Calculated properties

Calculations on monoclinic Co7 Fe2 Hf1 Zr2 (space group C2, No. 5) with PET-OMat-S (machine-learned potential) yield a B0 of 136 GPa.
As measured, Ni1 O4 W1 (P2/c) has a band gap of 2.97 eV (wolframite) and an ordered moment of 2.25 μB (for Ni, by neutron diffraction, on a single crystal). With CAM-B3LYP, we obtain for monoclinic Ni1 O4 W1 (space group P2/c, No. 13) (remark: not the ground state) a calculated max. energy gap near EF of 6.712 eV, a calculated E_gap (HOMO-LUMO) of 6.712 eV and a largest local magnetic moment (spin contribution) of 1.761 Bohr magnetons.
Calculations on orthorhombic Cu5 Pd4 (space group Immm, No. 71) with PET-MAD-S 1.6 (machine-learned potential) yield a B0 of 152 GPa.
Calculations on the (100) facet of tetragonal F1 S2 Sn1 Sr1 (space group P4/nmm, No. 129) (7.8 Å thick film) with HSE06 yield an electron affinity (EA) of 4.01 eV.